aluminum niobate (AlNbO4) in Imm2, no. 44 / SevenNet-0 (machine-learned potential) / shear modulus (Hill average): 29.18 GPa / Young's modulus (Hill average): 80.99 GPa / Poisson's ratio (Hill average): 0.388 / longitudinal speed of sound in a polycrystal: 7.346 km/s / transverse speed of sound in a polycrystal: 3.143 km/s / elastic Debye temperature: 409.5 K
Zn2PF in R-3m / DFT (r2SCAN) / density of states within about 0.2 eV of the Fermi level: 0.153 states/eV per atom / mean Fermi velocity: 5.047 10⁵ m/s
BST50 (BaSrTi2O6) in I4mm, no. 107, under biaxial strain of +2.4% in the (001) plane, other dimensions fixed / MACE-MPA-0 (machine-learned potential) / energy relative to the unstrained cell: 16.72 meV/atom / mean in-plane stress, positive in tension: 8.114 GPa
GaAlAsSb in P3m1, no. 156 / PET-OMAD-S (machine-learned potential) / shear modulus (Hill average): 28.57 GPa / Young's modulus (Hill average): 72.91 GPa / elastic constant C11: 91.71 GPa / elastic constant C12: 36.94 GPa / elastic constant C13: 28.55 GPa / elastic constant C33: 118.1 GPa
LaScAlBiO6 in Pm / DFT (PBEsol) / mean distance from the Al site to its 5 nearest neighbours: 1.882 Å
Hf2SnSiO8 in Cmm2, -1.5% biaxial strain in the (010) plane / mBJ / hole mass (harmonic mean over directions): 2.463 m_e
antimony sulfobromide (SbSBr) in Pnma, no. 62 / rev-vdW-DF2 / volume: 26.6 Å³ per atom [experimental value: volume 26.75 Å³/atom (diffraction)]
RuCo2PdSi8 in R3m, no. 160 / PET-OMat-S (machine-learned potential) / lowest optical phonon at the zone centre (negative if imaginary): 60.33 cm⁻¹
In4Se3S in P-3m1, P-3m1 order with 17% unlike pairs / PBEsol+D3 / hole mass (harmonic mean over directions): 0.143 m_e
zinc-blende Si0.5Ge0.5 in F-43m, no. 216 / optB88-vdW / shear modulus (Hill average): 56.77 GPa / Young's modulus (Hill average): 134.8 GPa / energy relative to the P-6m2 structure: -1.34 meV/atom / Poisson's ratio (Hill average): 0.187 / Vickers hardness (empirical estimate): 8.572 GPa
aluminum antimonide (AlSb) in Cmcm, no. 63 / DFT (PBE) / density: 5.134 g/cm³ / mean distance to the nearest neighbour: 2.811 Å / lattice constant a: 5.658 Å / lattice constant b: 6.481 Å / lattice constant c: 5.248 Å / shortest distance from Al to another atom: 2.811 Å [experimental value: AlSb (F-43m): density 4.26 g/cm³ (300 K)]
HgGeO3 in R32, -3% biaxial strain in the (0001) plane, other dimensions held / WC (remark: doubtful) / density of states within about 0.2 eV of the Fermi level: 0.029 states/eV per atom
ordered Sc0.5Al0.5N in C2/m, no. 12, (010) biaxial strain, ε = +1.6% / DFT (PBE) / lattice constant a: 16.10 Å / lattice constant b: 3.033 Å / lattice constant c: 5.404 Å / density: 3.991 g/cm³ / mean distance to the nearest neighbour: 2.129 Å / shortest distance from N to its first shell of neighbours: 2.058 Å
BiSbTe3, sheet / DFT (r2SCAN) (remark: doubtful) / electron affinity: 4.38 eV
CoI2 in C2/m / optB88-vdW (remark: doubtful: the cell's symmetry or starting geometry may have kept it from a lower structure) / net moment: 0.04 μB per atom
CsRbBi2F8 in P2/m, +0.5% biaxial strain in the (010) plane / DFT (PBEsol) / volume: 19.0 Å³ per atom